Simulation summary

A (100) slab of FeIr2Ni [I-4m2, no. 119] (3.6 Å film) was studied in DFT (PBEsol), where its surface energy per unit area equals 2.81 J m-2.

Within DFT (PBEsol), Ga2GeSe [I-42d, no. 122] is found to have a m_h* (harmonic average over directions) of 0.065 m_e, a Hill-averaged shear modulus G_H of 32.14 GPa, a Hill Young's modulus E_H of 81.24 GPa, an elastic stiffness constant C11 of 85.36 GPa and an elastic stiffness constant C12 of 44.91 GPa.

Within r2SCAN meta-GGA, Mo_Ta in Ta2AlC MAX phase (1 in 16) is found to have a mean density of states in a window of roughly ±0.4 eV centred on E_F of 0.316 states/eV per atom.

Within HSE06 hybrid DFT, Y2Au2Pb [P4_2/mnm, no. 136] is found to have a calculated energy gap of 0.00 eV.

Within r2SCAN meta-GGA, A15 Nb3Sn is found to have a volume of 18.6 Å³/atom. When Nb3Sn (Pm-3n) is measured, the volume is 18.49 Å³/atom (diffraction).

Within HSEsol, Sc_Ti in TiNb4WC4 [P-1, no. 2] (1 in 4) is found to have a mean density of states in a window of roughly ±0.4 eV centred on E_F of 0.295 states/eV per atom.

Within DFT (PBEsol), Hf_Mo (next to 4 Mo and 4 Nb) in TaNb2Mo3 [Cmmm, no. 65] (1 in 12) is found to have a mean density of states in a window of roughly ±0.4 eV centred on E_F of 0.840 states/eV per atom.

Within HSE06 hybrid DFT, V_Ti^{×} (site 1 of 3) in Ti3GeO8 [P2, no. 3] (24-atom cell) is found to have an average outward displacement of the defect's nearest neighbors of 0.147 Å and a largest displacement of a host atom of 0.338 Å.

Within HSE06 hybrid DFT, CaMg2Ir [Cmcm, no. 63] is found to have a mean density of states in a window of roughly ±0.2 eV centred on E_F of 0.358 states/eV per atom.

Sr2CaCr3Ni3P6 [F222, no. 22] was studied in WC, where its mean density of states in a window of roughly ±0.4 eV centred on E_F equals 0.648 states/eV per atom.

Within HSEsol, Cd_Ga (site 1 of 2) in Cu11Ga3 [Pm, no. 6] (1 in 6) is found to have a mean density of states in a window of roughly ±0.4 eV centred on E_F of 0.233 states/eV per atom.

Within r2SCAN meta-GGA, Ti_Bi in a sheet of SrBiSe2F (1 in 4) is found to have an average distance from the dopant site to its nearest neighbor of 2.338 Å.

Y_Zr^{×} in YZr2Cu9 [R-3m, no. 166] (36-atom cell, from the pure elements) was studied in HSE06 hybrid DFT (remark: doubtful: it includes the strain energy of another functional's geometry), where its formation enthalpy equals -0.05 eV.

A (101) slab of Ti4IrRh [P4/mmm, no. 123] (5.8 Å film) was studied in DFT-LDA, where its mean density of states in a window of roughly ±0.2 eV centred on E_F equals 1.092 states/eV per atom.

A (010) slab of LaYNiCu [Amm2, no. 38] (11.3 Å film) was studied in DFT-LDA, where its work function Φ equals 3.35 eV.

Within HSE06 hybrid DFT, a (100) slab of SrMg6La5 [Immm, no. 71] (8.3 Å film) is found to have a work function Φ of 3.10 eV.

A neutral Mg vacancy (site 2 of 5) in Mg13Co [C2/m] (28-atom cell, Mg-rich) was studied in r2SCAN meta-GGA, where its formation enthalpy equals 1.00 eV.

In substituting for Ga in GaAl2P2Sb [I-4m2] (1 in 5) was studied in DFT-LDA (remark: doubtful: it includes the strain energy of another functional's geometry), where its substitution energy equals 0.20 eV.

A neutral Mo-on-Ti antisite in TiMoSe4 [Cm] (36-atom cell, from the pure elements) was studied in rVV10, where its formation enthalpy equals 0.86 eV.

Within PBEsol+SOC, ScFe2GeC [Cmcm] is found to have a mean density of states in a window of roughly ±0.4 eV centred on E_F of 0.765 states/eV per atom, a max. atomic spin moment m_s of 0.769 Bohr magnetons and a maximum absolute local orbital moment of 0.051 Bohr magnetons.

Sn_Al in MgZr6Al [P4/mmm, no. 123] (1 in 4) was studied in PET-OMat-S (machine-learned potential), where its substitution energy equals -0.34 eV.

Pb_Ga (next to 3 N) in Ga4N3As [Cm, no. 8] (1 in 16) was studied in r²SCAN+SOC, where its mean density of states in a window of roughly ±0.4 eV centred on E_F equals 0.085 states/eV per atom.

Within r2SCAN meta-GGA, Ta4CuGa [P4/mcc, no. 124] is found to have a unit-cell parameter a of 6.262 Å and a unit-cell parameter c of 5.002 Å.

Within r2SCAN meta-GGA, V_Si^{×} in Ta5Si3N [P6_3/mcm, no. 193] (36-atom cell) is found to have an average outward displacement of the defect's nearest neighbors of -0.026 Å and a largest displacement of a host atom of 0.102 Å.